Calculated properties

1. HfVS4 [P2/m], sheet, 4 layers: LDA (remark: doubtful) work function 5.99 eV
2. NaCl-type indium(III) phosphide (001) surface, 8.2 Å slab: PBEsol work function 4.85 eV [lab value: InP (F-43m): work function 4.8 eV]
3. palladium(II) selenide (11-20) surface [P6₃/mmc, No. 194], 3.9 Å slab: PBE work function 4.72 eV
4. TiMo3C2N2 [P-3m1], (11-20) surface, 5.7 Å film: LDA work function 4.18 eV
5. In₂B (001) surface [Pnnm, No. 58], 9.5 Å slab: RPBE+D3 work function 4.00 eV
6. LiZn (110) surface [Pm-3m, No. 221], 12.9 Å slab: PBE work function 3.33 eV
7. TiRuNiAl (110) surface [P4mm, No. 99], 8.7 Å slab: LDA work function 4.50 eV
8. MnP-type nickel germanide (100) surface, 10.8 Å slab: PBEsol work function 4.71 eV
9. PdAs2 [Pa-3], (001) surface, 8.9 Å film: PBE work function 4.69 eV
10. Hf₃ZrTi₂N₆ (100) surface [C2/m, No. 12], 14.1 Å slab: r²SCAN work function 2.99 eV
11. 2H-tantalum(IV) sulfide, two-dimensional (2D) nanosheet, 3-layer slab: PBE+D3(BJ) work function 5.95 eV [lab value: TaS2 (P63/mmc): work function 5.6 eV]
12. ZrTiGeSi₃ (100) surface [C2, No. 5], 8.7 Å slab: r²SCAN work function 4.06 eV